{"compound": "stannite Ag2CdSe4Sn", "system": "(103) slab, outermost layer Ag, subsurface Se, from the bulk band edges", "method": "r2SCAN+rVV10", "E_vac − E_VBM [eV]": 5.45}
{"compound": "KC6O3NH2Cl2", "space_group": "P-1", "system": "(010) slab, outermost layer O, subsurface H, from the bulk band edges", "method": "hybrid DFT (HSE06)", "E_vac − E_VBM [eV]": 5.84}
{"compound": "half-Heusler HfPdSn", "system": "(111) slab, outermost layer Sn, subsurface Pd, from the bulk band edges", "method": "DFT (r2SCAN)", "E_vac − E_VBM [eV]": 4.34}
{"compound": "stannite Cu2ZnSiTe4", "space_group": "I-42m", "system": "(110) surface, ending in Cu2Te2 over ZnSiTe2, from the bulk band edges", "method": "r2SCAN+rVV10", "E_vac − E_VBM [eV]": 5.24}
{"compound": "CaGa4O7", "space_group": "C2/c", "system": "(100) slab, outermost layer O, subsurface Ga, from the bulk band edges", "method": "DFT (r2SCAN)", "E_vac − E_VBM [eV]": 7.26}
{"compound": "2H-MoS2", "space_group": "P63/mmc", "system": "(0001) surface, ending in S over Mo, from the bulk band edges", "method": "r2SCAN+rVV10", "E_vac − E_VBM [eV]": 5.48, "expt.": "MoS2 (2H monolayer, P63/mmc): ionisation energy 6.02 eV (monolayer, UPS)"}
{"compound": "AuCaTe3Y", "space_group": "P21/m", "system": "(100) slab, outermost layer Te, subsurface Au, from the bulk band edges", "method": "r2SCAN+rVV10", "E_vac − E_VBM [eV]": 5.51}
{"compound": "Sr2PbO4-type manganese orthogermanate", "system": "(111) slab, outermost layer 2 O, subsurface MnO, from the bulk band edges", "method": "r2SCAN+U", "E_vac − E_VBM [eV]": 4.60}
{"compound": "Ag2Te3Zr", "space_group": "C2/m", "system": "(40-1) slab, outermost layer Te, subsurface half a plane of Ag and Te, from the bulk band edges", "method": "hybrid DFT (HSE06)", "E_vac − E_VBM [eV]": 5.14}
{"compound": "Ba2CuGe2O7", "space_group": "P-421m", "system": "(110) slab, outermost layer GeO, subsurface 2 O, from the bulk band edges", "method": "hybrid DFT (HSE06)", "E_vac − E_VBM [eV]": 7.21}
{"compound": "barite (barium sulfate)", "system": "(100) slab, outermost layer O (out of 3 O), subsurface S, 2 O (out of 3 O), BaO, BaO and 3 O, from the bulk band edges", "method": "DFT (r2SCAN)", "E_vac − E_VBM [eV]": 8.68}
{"compound": "BaO3Sr2", "space_group": "Immm", "system": "(010) slab, outermost layer BaO3Sr2, subsurface BaO3Sr2, from the bulk band edges", "method": "DFT (r2SCAN)", "E_vac − E_VBM [eV]": 3.51}
{"compound": "NZP-type calcium titanium phosphate", "system": "(0001) slab, outermost layer Ti, subsurface 3 O, from the bulk band edges", "method": "DFT (r2SCAN)", "E_vac − E_VBM [eV]": 8.92}
{"compound": "BiGdO4", "space_group": "C2/c", "system": "(021) slab, outermost layer half a plane of O, subsurface O, half a plane of O and O, from the bulk band edges", "method": "hybrid DFT (HSE06)", "E_vac − E_VBM [eV]": 7.38}
{"compound": "GaSbO4 (gallium antimonate)", "space_group": "Cmmm", "system": "(010) slab, outermost layer O, subsurface GaSbO2, from the bulk band edges", "method": "DFT (r2SCAN)", "E_vac − E_VBM [eV]": 8.18}
{"compound": "MoSeS (molybdenum sulfide selenide)", "space_group": "P-3m1", "system": "(0001) slab, outermost layer S, subsurface Mo, from the bulk band edges", "method": "r2SCAN+rVV10", "E_vac − E_VBM [eV]": 5.58}